* monoclinic Pt2PdZrSc2 [C2/c], +1% biaxial strain in the (001) plane: DFT (r2SCAN) density of states within about 0.4 eV of the Fermi energy 0.484 states/eV per atom, E_strain 2.710 meV per atom, average in-plane normal stress (+ tensile, − compressive) 2.330 GPa
* monoclinic GaAl2Zr6C3 [C2/m], -1% biaxial strain in the (001) plane: r²SCAN+SOC density of states within about 0.4 eV of the Fermi energy 0.358 states/eV per atom, E_strain 3.260 meV per atom, average in-plane normal stress (+ tensile, − compressive) -3.073 GPa
* monoclinic SnZnCu2Se3S [Cm]: DFT-PBEsol density of states within about 0.4 eV of the Fermi energy 0.194 states/eV per atom, largest normal-mode wavenumber at the simulation cell's Brillouin-zone center 294.0 cm⁻¹, ΔE_mix vs. P-42m Cu2ZnSnS4 and P-42m Cu2ZnSnSe4 4.088 meV per atom
* cubic BiRhMn [F-43m]: mBEEF density of states within about 0.4 eV of the Fermi energy 0.671 states/eV per atom, degree of spin polarisation around EF -2.94 %, maximum local spin moment 4.138 μ_B
* monoclinic Ga2Se2Te [C2/m]: rev-vdW-DF2 density of states within about 0.4 eV of the Fermi energy 0.515 states/eV per atom
* monoclinic SnAgCuY2 [Pm]: DFT-PBEsol density of states within about 0.4 eV of the Fermi energy 0.671 states/eV per atom, largest normal-mode wavenumber at the simulation cell's Brillouin-zone center 195.5 cm⁻¹
* orthorhombic Ga3AgSr [Fmm2]: SOGGA density of states within about 0.4 eV of the Fermi energy 0.354 states/eV per atom
* Zr8AgAuGa2 [P422]: SG4 density of states within about 0.4 eV of the Fermi energy 1.152 states/eV per atom, ΔE_mix vs. I422 Zr4AgGa and I422 Zr4AuGa 0.855 meV per atom
* cubic Ga3HfCo4 [Im-3m]: DFT-PBEsol density of states within about 0.4 eV of the Fermi energy 0.659 states/eV per atom, degree of spin polarisation around EF 7.71 %, modulus of rigidity (Hill average) 63.53 GPa, VRH-averaged elastic modulus E 171.2 GPa, largest normal-mode wavenumber at the simulation cell's Brillouin-zone center 267.3 cm⁻¹, maximum local spin moment 0.245 μ_B
* tetragonal AgTi2ZrN [P4/mmm]: DFT-PBEsol density of states within about 0.4 eV of the Fermi energy 0.798 states/eV per atom
* orthorhombic SnInNi [Ima2]: DFT-PBEsol density of states within about 0.4 eV of the Fermi energy 0.430 states/eV per atom, largest normal-mode wavenumber at the simulation cell's Brillouin-zone center 207.7 cm⁻¹
* hexagonal AlNb2ZrC2 [P63/mmc]: MS2 density of states within about 0.4 eV of the Fermi energy 0.302 states/eV per atom
* tetragonal Ni4Pd [I4/m]: DFT (r2SCAN) density of states within about 0.4 eV of the Fermi energy 1.182 states/eV per atom, degree of spin polarisation around EF -75.09 %, largest normal-mode wavenumber at the simulation cell's Brillouin-zone center 273.0 cm⁻¹, maximum local spin moment 0.831 μ_B
* tetragonal Tl3Fe [P42/mnm]: DFT-PBEsol density of states within about 0.4 eV of the Fermi energy 0.548 states/eV per atom, degree of spin polarisation around EF 0.79 %, maximum local spin moment 2.229 μ_B
* monoclinic Al2Pt3Ni5 [Pm]: DFT (r2SCAN) density of states within about 0.4 eV of the Fermi energy 1.139 states/eV per atom, largest normal-mode wavenumber at the simulation cell's Brillouin-zone center 332.2 cm⁻¹, ΔE_mix vs. I4/m Ni4Al and I4/m Pt4Al -64.85 meV per atom
* tetragonal Ti2HfScSb2 [I4mm]: hybrid DFT (HSE06) density of states within about 0.4 eV of the Fermi energy 0.562 states/eV per atom
* triclinic AgTa2Cl12 [P-1]: r²SCAN+D3(BJ)-ATM (remark: doubtful: the average over energy may be far from the value at the Fermi level itself, and can even change the other way) density of states within about 0.4 eV of the Fermi energy 0.203 states/eV per atom
* eta-Mn3N2 [I4/mmm], -1.5% biaxial strain in the (001) plane: DFT-PBEsol (remark: doubtful: the cells may be in different spin or electronic states, so their differences needn't come from the stated change) density of states within about 0.4 eV of the Fermi energy 0.645 states/eV per atom, largest normal-mode wavenumber at the simulation cell's Brillouin-zone center 590.4 cm⁻¹, maximum local spin moment 2.418 μ_B, E_strain 5.027 meV per atom [observed: unstrained Mn3N2 (I4/mmm): ordered moment = 3.4 μB (for Mn, 11 K, neutron powder diffraction)]
* B8 AlAs: MS1 (remark: doubtful) density of states within about 0.4 eV of the Fermi energy 0.245 states/eV per atom
* orthorhombic CuAsTe [Pnma]: DFT-PBEsol density of states within about 0.4 eV of the Fermi energy 0.208 states/eV per atom
* BaLaAu2Sn2 [C2/m]: DFT-PBEsol density of states within about 0.4 eV of the Fermi energy 0.432 states/eV per atom
* Pt4Pd6LiCu [I4/mmm]: DFT (r2SCAN) density of states within about 0.4 eV of the Fermi energy 1.208 states/eV per atom, largest normal-mode wavenumber at the simulation cell's Brillouin-zone center 409.4 cm⁻¹, ΔE_mix vs. P4/mmm Pt2Pd3Cu and P4/mmm Pt2Pd3Li -9.870 meV per atom
* orthorhombic ZnV5 [Cmmm]: HSE03 density of states within about 0.4 eV of the Fermi energy 0.729 states/eV per atom
* orthorhombic Ga3CdBa [F222]: hybrid DFT (HSE06) density of states within about 0.4 eV of the Fermi energy 0.303 states/eV per atom, largest normal-mode wavenumber at the simulation cell's Brillouin-zone center 201.4 cm⁻¹